Formula	Symmetry	Case	Method	Remark	Mean atomic volume [Å³/atom]	experiment
AlCuFeHg	P4mm, tetragonal	8 GPa	DFT-PBE	-	13.9	-
As3Co3La	P6_3/mmc, hexagonal	-	DFT-PBE	-	18.4	-
GeN2OSi	P2_1, monoclinic	-	DFT-PBE	-	13.2	-
wurtzite CdTe	-	-	r²SCAN+D3(BJ)	-	34.7	CdTe (F-43m): volume 34.01 Å³/atom (diffraction)
CInZr2 MAX phase	P6_3/mmc, hexagonal	-	DFT (LDA)	-	17.5	-
O6RuSr2Ta	P4/mmm, tetragonal	+0.75% [110] uniaxial strain	DFT-PBEsol	-	12.5	-
columbite O2Ti	-	-0.8% [001] uniaxial strain	MACE-MPA-0 (machine-learned potential)	-	10.5	unstrained O2Ti (P42/mnm): volume 10.39 Å³/atom (diffraction)
AlAs6Ga6Sb	Cm, monoclinic	-	GFN1-xTB (tight binding)	-	24.3	-
gamma-InSe	-	+1% [0001] uniaxial strain	PET-OMat-S+D3(BJ) (machine-learned potential)	-	29.5	-
ordered Si0.5Ge0.25Sn0.25	P3m1, trigonal	-	DFT-r2SCAN	-	24.2	-
In3Sc2AlN6	P31m	-	DFT-PBE	-	14.7	-
Pt	Fm-3m	-	SevenNet-0 (machine-learned potential)	-	15.8	volume 15.08 Å³/atom (diffraction)
C3Ta2Zr	P-3m1, trigonal	-	DFT-PBEsol	-	11.5	-
InTe	C2/m, monoclinic	-	PBE+D3	doubtful: it relaxed to a cell whose proportions differ from the given one's by over 8%	33.2	InTe (Fm-3m): volume 29.22 Å³/atom (diffraction)
ordered InP0.75Sb0.25	Amm2, orthorhombic	-	PET-MAD-S 1.6+D3(BJ) (machine-learned potential)	-	27.4	-
cubic O3SrZr	Pm-3m, cubic	7.5 GPa	DFT-PBEsol	-	13.6	O3SrZr (Pnma) at ambient pressure: volume 13.79 Å³/atom (diffraction)
HgSeTeZn	P3m1, trigonal	-	DFT-PBEsol	-	28.4	-
NiRu2Si6	P-3m1, trigonal	-	DFT-PBE	-	14.7	-
TaNbP2	P1	Cm order	PET-MAD-S 1.6+D3(BJ) (machine-learned potential)	-	15.6	-
AgCrTe2	R3m, rhombohedral	-	PET-OMat-S (machine-learned potential)	-	26.4	-
LuNi5	P6/mmm, hexagonal	+2.4% (11-20) biaxial strain	DFT-PBEsol	-	13.1	unstrained LuNi5 (P6/mmm): volume 13.39 Å³/atom (diffraction)
A15 PtV3	Pm-3n, cubic	+3% (110) biaxial strain	MEAM (force field)	-	14.3	unstrained PtV3 (Pm-3n): volume 13.95 Å³/atom (diffraction)
rock-salt BaS	Fm-3m	-1% uniaxial strain along [001]	PET-MAD-S 1.6 (machine-learned potential)	-	32.8	unstrained BaS (Fm-3m): volume 32.58 Å³/atom (diffraction)
GeS3Sn2	P-3m1, trigonal	-	DFT-PBE	-	23.6	-
Al3As3InP	Pm, monoclinic	-	DFT-PBEsol	-	23.4	-
Cd4S5Sr	R-3m, rhombohedral	3 GPa	MACE-MPA-0 (machine-learned potential)	-	21.2	-
N2VW	Pmm2, orthorhombic	-	LAK	-	9.6	-
α-O3W	P4/nmm, tetragonal	-	DFT (LDA)	-	13.4	volume 13.83 Å³/atom (diffraction)
C3Hf8N3	C2/m, monoclinic	-	DFT-r2SCAN	-	13.6	-
Sc2GaAlO6	R3	-	DFT-PBEsol	-	10.2	-
ordered Mg0.5Cd0.5F2	Cmmm, orthorhombic	+3% (010) biaxial strain	DFT-PBEsol	-	13.7	-
ordered Zr0.6Ti0.4O2	I4/mmm, tetragonal	1.5 GPa	rigid-ion Morse (force field)	-	10.6	-